Computed values

Within SOGGA, IrPd3 (I4/mmm) is found to have a formation energy from the elements of 0.13 eV atom⁻¹.

Within r2SCAN, Cu₄TiTe₄ (I4̄2m) (remark: without LO-TO splitting) is found to have a maximum zone-center phonon frequency (no LO-TO splitting) of 281 1/cm.

Within r2SCAN, WAlO₄ (P2₁/c) is found to have a V/N of 10.1 Å3/atom. Experiment gives WAlO4 (C2/m) a volume of 9.78 Å³/atom (diffraction).

PtNiGe (P4/nmm) was studied in PBEsol, where its frequency of the lowest Γ-point optical mode (negative values denote imaginary frequencies) equals 73.19 1/cm, its basal-plane ρ_e-ph at 300 K equals 10.68 micro-ohm cm, its ρ_ph(300 K) along c equals 14.52 micro-ohm cm, its EPC constant λ equals 0.112 and its electron mean free path (EMFP) at 300 K equals 25.72 nm.

Within r2SCAN, Hg₅S₂SeTe₂ (C2/m) (on the lattice of Sn5S2SeTe2) (remark: without LO-TO splitting) is found to have a maximum zone-center phonon frequency (no LO-TO splitting) of 211 1/cm.

LuWO₄ (P2/c) (at 5 GPa) was studied in BEEF-vdW, where its density of states within about 0.4 eV of the Fermi energy equals 0.467 states/eV per atom.

AgAlSe₂ (P3m1) was studied in PBEsol, where its frequency of the lowest Γ-point optical mode (negative values denote imaginary frequencies) equals 52.58 1/cm.

TlHPbF₆ (P1) was studied in HSE06, where its computed min. direct gap equals 2.869 eV.

Within PBEsol, Ag₂NbAsO₆ (P1̄) is found to have an average electron effective mass of 0.72 m_e.

Ti₂GeN (P6₃/mmc) was studied in r2SCAN, where its basal-plane ρ_e-ph at 300 K equals 15.66 micro-ohm cm, its ρ_ph(300 K) along c equals 42.84 micro-ohm cm, its EPC constant λ equals 0.468 and its electron mean free path (EMFP) at 300 K equals 5.463 nm.

Within r2SCAN, MoAu₅ (P2/m) is found to have a density of states within about 0.4 eV of the Fermi energy of 0.488 states/eV per atom, a spin polarisation of the electronic states near the Fermi level of 6.16 %, a highest Γ-point phonon frequency of the simulation cell of 167.8 1/cm and a largest atomic spin magnetic moment of 2.591 Bohr magnetons.

MoV2C2 (R-3m) was studied in r2SCAN, where its c-axis resistivity–mean free path product equals 6.466 10⁻¹⁶ Ω m².

SbSeS (Cm) was studied in rVV10, where its computed bandgap energy equals 0.77 eV.

ordered Ba₀.₂₅Sr₀.₇₅S (Cmmm) was studied in TM, where its computed min. direct gap equals 2.350 eV.

Within r2SCAN, K₂In₂Si₃GeO₁₂ (P1) is found to have a total (electronic + ionic) dielectric constant of 7.1.

Within PBEsol, Ga₇AlAs₇Bi (R3m) is found to have a V/N of 23.7 Å3/atom.